Calculated properties

r²SCAN predicts that CrB3 (R-3m) has a density of states within about 0.2 eV of the Fermi level of 0.166 states/eV per atom, a shear modulus (Hill average) of 202.0 GPa, a Young's modulus (Hill average) of 484.4 GPa, an elastic constant C11 of 607.5 GPa, an elastic constant C12 of 159.6 GPa and an elastic constant C13 of 159.6 GPa.
GGA-PBEsol predicts that La2Au4Zn2AlGa (C222) (+5.4% shear strain between [100] and [010]) (remark: doubtful: the k-mesh, or the interpolation on it, may be too coarse) has a density of states within about 0.2 eV of the Fermi level of 0.636 states/eV per atom.
r²SCAN predicts that PdAuSn (F-43m) has a density of states within about 0.2 eV of the Fermi level of 0.454 states/eV per atom and a mean Fermi velocity of 9.705 10⁵ m/s.
r²SCAN gives CrRu3 (Pm-3m) (+0.8% uniaxial strain along [001]) a density of states within about 0.2 eV of the Fermi level of 1.014 states/eV per atom, a mean Fermi velocity of 4.630 10⁵ m/s, an energy relative to the unstrained cell of 0.778 meV/atom and a uniaxial stress, positive in tension of 2.361 GPa.
MS-B86bl predicts that TiWAs (P-62m) has a density of states within about 0.2 eV of the Fermi level of 0.371 states/eV per atom.
GGA-PBEsol gives Hf4NbGa3 (I4/mmm) a density of states within about 0.2 eV of the Fermi level of 0.340 states/eV per atom.
Experimentally, unstrained CrB2 (hexagonal C32 (AlB2-type), P6/mmm) has an ordered moment of 0.5 μB (single crystal, for Cr, neutron scattering). vdW-DF2 gives AlB2-type CrB2 (-1% isotropic strain within the (0001) plane) a density of states within about 0.2 eV of the Fermi level of 0.645 states/eV per atom, a mean Fermi velocity of 3.224 10⁵ m/s, a spin polarisation near the Fermi level of 28.52 %, a largest spin moment on one atom of 0.954 μB, an energy relative to the unstrained cell of 2.926 meV/atom and a mean in-plane stress, positive in tension of -6.308 GPa.
r²SCAN gives V3Ni4 (I4/mmm) (at the lattice parameters of Ta3Ni4) a density of states within about 0.2 eV of the Fermi level of 0.891 states/eV per atom.
TASK predicts that Fe3Al2Si (P-3m1) (+1% isotropic strain within the (0001) plane) (remark: doubtful) has a density of states within about 0.2 eV of the Fermi level of 0.780 states/eV per atom, a spin polarisation near the Fermi level of -67.18 % and a largest spin moment on one atom of 1.153 μB.
OFR2 gives Sc4IrAg2Zn (R-3m) (under an applied pressure of 12 GPa) a density of states within about 0.2 eV of the Fermi level of 0.641 states/eV per atom.
HSE12s predicts that Ba2TaO4 (I4/mmm) (under uniaxial strain of +0.8% in the [001] direction) has a density of states within about 0.2 eV of the Fermi level of 0.253 states/eV per atom, an energy relative to the unstrained cell of 0.523 meV/atom and a uniaxial stress, positive in tension of 1.414 GPa.
WC gives Ni2CuGa (P4/mmm) a density of states within about 0.2 eV of the Fermi level of 0.294 states/eV per atom.
HSE gives YNi4Cd (F-43m) (+1% isotropic strain within the (001) plane) a density of states within about 0.2 eV of the Fermi level of 0.364 states/eV per atom.
TM gives D019 WCo3 (P6_3/mmc) (spin polarization neglected) a density of states within about 0.2 eV of the Fermi level of 0.995 states/eV per atom.
r²SCAN gives Ni5Co2Sn (I4/mmm) (under an applied pressure of 10 GPa) a density of states within about 0.2 eV of the Fermi level of 0.750 states/eV per atom, a spin polarisation near the Fermi level of -53.86 % and a largest spin moment on one atom of 1.989 μB.
MN15-L predicts that Ti2W3 (R-3m) has a density of states within about 0.2 eV of the Fermi level of 1.066 states/eV per atom.